Calculations on Al₄PAs₂Sb [Cm] with PET-OMat-S (machine-learned potential) yield an atomic volume of 24.4 Å^3/atom. Calculations on 2H-SiC [P63mc] with SCAN yield an atomic volume of 10.3 Å^3/atom. As measured, it has a volume of 10.34 Å³/atom (diffraction). Calculations on Ba₂PSbO₆ [Fm-3m] with DFT-LDA yield an atomic volume of 12.8 Å^3/atom. With DFT-LDA, we obtain for B1 zirconium nitride an atomic volume of 11.6 Å^3/atom. Experimentally, it has a volume of 11.99 Å³/atom (diffraction). With CHGNet 0.3.0 (machine-learned potential), we obtain for Sn₄Ag₆CdLi₅ [Fmm2] an atomic volume of 18.8 Å^3/atom. Calculations on AuAl [R-3m] with GGA-PBEsol yield an atomic volume of 16.7 Å^3/atom. With GGA-PBEsol, we obtain for wurtzite indium antimonide [P6₃mc] (-1% equibiaxial strain in (0001)) an atomic volume of 34.2 Å^3/atom. Experimentally, unstrained InSb (F-43m) has a volume of 34.12 Å³/atom (diffraction). Calculations on AgAu [P4/mmm] with GGA-PBEsol yield an atomic volume of 16.7 Å^3/atom. Calculations on Co₄YCeSi₄ [C2/m] (+2% equibiaxial strain in (001)) with DFT-LDA yield an atomic volume of 14.5 Å^3/atom. Calculations on In₂AgKSe₄ [I-4] with SevenNet-l3i5 (machine-learned potential) yield an atomic volume of 32.6 Å^3/atom. Calculations on ZnCd₃Te₂Se₂ [Pm] (-2.25% equibiaxial strain in (001)) with Stillinger-Weber (force field) yield an atomic volume of 28.5 Å^3/atom. Calculations on AlGa₂YN₄ [P-42m] with SevenNet-l3i5 (machine-learned potential) yield an atomic volume of 13.2 Å^3/atom. With rigid-ion Morse (force field), we obtain for Sc2O3 [Pna21] an atomic volume of 12.6 Å^3/atom. Experimentally, Sc2O3 (Ia-3) has a volume of 11.92 Å³/atom (diffraction). Calculations on beta-germanium nitride (+2% equibiaxial strain in (0001)) with PET-OMat-S (machine-learned potential) yield an atomic volume of 13.1 Å^3/atom. With GGA-PBE, we obtain for Hf3Zr2C5 [R-3m] an atomic volume of 12.6 Å^3/atom. With GGA-PBEsol, we obtain for GaAlIn₂O₆ [R3] an atomic volume of 10.6 Å^3/atom. Calculations on MgCaOS [R3m] (pressure: 7.5 GPa) with PET-OMat-S (machine-learned potential) yield an atomic volume of 14.8 Å^3/atom. With GGA-PBEsol, we obtain for ordered ZnS₀.₂Se₀.₈ [R3m] (-0.5% equibiaxial strain in (0001)) an atomic volume of 21.5 Å^3/atom. Calculations on PZT 50/50 [P4/mmm] (relaxed from Pmmm) with GGA-PBE yield an atomic volume of 13.6 Å^3/atom. With GGA-PBE, we obtain for Bi₂PbTe₄ [I-4m2] (pressure: 6 GPa) an atomic volume of 32.6 Å^3/atom. Calculations on Pb₃SeTe₂ [P-3m1] with GGA-PBEsol yield an atomic volume of 31.5 Å^3/atom. With CHGNet 0.3.0 (machine-learned potential), we obtain for bismuth sodium titanate [C2/m] an atomic volume of 15.9 Å^3/atom. With r²SCAN, we obtain for Ca2ZrTiO6 [P4/mmm] an atomic volume of 12.7 Å^3/atom. Calculations on Ru2Rh3Co3 [P3m1] (+3% biaxial strain in the (0001) plane) with PET-OMat-S (machine-learned potential) yield an atomic volume of 13.6 Å^3/atom.